Ge(TeO3)2 (P21/c): calculated and measured properties

Volume
- calculated, HSE06+D3: 14.5 Å³/atom
- calculated, CHGNet 0.3.0 (machine-learned potential): 15.72 Å³/atom
- calculated, MACE-MPA-0 (machine-learned potential): 15.99 Å³/atom
- calculated, HSEsol: 14.76 Å³/atom
- calculated, PET-OMAD-S (machine-learned potential): 14.49 Å³/atom
- calculated, r2SCANh: 15.25 Å³/atom
- calculated, r2SCAN+rVV10: 14.83 Å³/atom
- calculated, SevenNet-l3i5 (machine-learned potential): 15.63 Å³/atom
- calculated, HSE: 15.47 Å³/atom
- calculated, AFQMC on the volume (with the RPA's size correction): 15 Å³/atom
- calculated, GGA-PBE: 15.9 Å³/atom
- calculated, GGA-PBEsol: 14.69 Å³/atom
- calculated, SevenNet-0 (machine-learned potential): 15.65 Å³/atom
- calculated, r²SCAN: 15.34 Å³/atom
- experiment: 14.81 Å³/atom (293 K, diffraction)